DFT results

At the DFT (PBE) level, a (110) film of NiAg (about 8 Å thick, with Au for the outermost Ag) shows a net spin moment of 0.19 μB/atom. According to DFT (PBEsol), the (112̄0) surface of CoCu (P6̄m2) (slab thickness = 4.9 Å) has a net spin moment of 0.86 μB/atom. According to DFT (LDA), a sheet of VSnS4 (C2/m) (1 layer) has a net spin moment of 0.12 μB/atom. According to DFT (LDA), MnFe5 (P2/m) has a net spin moment of 1.80 μB/atom. At the DFT (PBEsol) level, MnFeCo6Pt2Ni6 (I-42m) shows a net spin moment of 1.25 μB/atom. At the DFT (PBE) level, PdPt₂Ni₁₂ (C2/m) shows a net spin moment of 0.59 μB/atom. According to DFT (r2SCAN), CoNiCu (I4mm) has a net spin moment of 0.82 μB/atom. At the DFT (PBE) level, a slab cut parallel to the (100) plane of Al₂Cu (roughly 13 Å in thickness, outermost Cu sites occupied by Ru) shows a net spin moment of 0.07 μB/atom. At the DFT (PBEsol) level, the (110) surface of Heusler MnNi₂Sn (Fm3̄m) (slab thickness = 4.2 Å) shows a net spin moment of 1.12 μB/atom. According to DFT (r2SCAN), an atomically thin sheet of iron(III) oxychloride (FeOCl) (Pmmn) (1 layer thick) (remark: not the ground state) has a net spin moment of 1.67 μB/atom. In the lab, Fe0.333Co0.333Ni0.333 (alloy, Fm-3m) shows a saturation moment per atom of 1.702 μB (5 K, SQUID magnetometry). At the DFT (LDA) level, FeCoNi (C2/m) (remark: doubtful) shows a net spin moment of 1.10 μB/atom. According to PBE0, an atomically thin sheet of tolbachite (copper dichloride) (2L) has a net spin moment of 0.33 μB/atom.